Computed values

When Zn₂Ni (P6₃/mmc) is calculated with r²SCAN, the computed band gap Eg is 0.00 eV.

We ran HSE on Ti₂CaO₅ (Pbam) and found that its computed band gap Eg is 4.35 eV.

We ran r²SCAN on Sn₂Nb (I4/mcm) and found that its computed band gap Eg is 0.00 eV. In the lab, Sn2Nb (Fddd) shows a band gap of 0 eV (a metal, no gap).

When KTiOF3 (R3) is calculated with HSE, the computed band gap Eg is 7.06 eV.

When cubic pyrochlore cadmium niobate is calculated with HSE, the computed band gap Eg is 3.55 eV.

We ran r2SCAN+rVV10 on Ga₂Ba₂Se₅ (Pbca) and found that its computed band gap Eg is 2.22 eV.

We ran HSE on MgHfB₂O₆ (R3̄) and found that its computed band gap Eg is 6.80 eV.

When Pd₃Ni₇ (C2/m) is calculated with r²SCAN, the computed band gap Eg is 0.00 eV.

We ran r²SCAN on Na2SiO3 (Cmc21) and found that its computed band gap Eg is 4.63 eV.

We ran HSE on Cd₈Hg₂₂GdLiS₃₂ (P1) and found that its computed band gap Eg is 1.09 eV.

We ran G0W0 with spin-orbit coupling on Ba3H5I (Cmcm) and found that its computed band gap Eg is 4.39 eV.

We ran r2SCANh on AuCu₁₅B₁₆S₃₂ (P4̄) and found that its computed band gap Eg is 2.62 eV.

When KZr2Ir2Pt2AlAs2 (R3m) is calculated with r²SCAN, the computed band gap Eg is 0.00 eV.

We ran r2SCANh on PbGe₅₃ (F4̄3m) and found that its computed band gap Eg is 0.72 eV.

We ran HSE on ordered Sn₀.₁₂₅Ge₀.₅Si₀.₃₇₅ (I4̄2m) and found that its computed band gap Eg is 0.98 eV.

We ran r²SCAN on Cu7Ta2Nb3VO18 (C2/m) and found that its computed band gap Eg is 0.14 eV.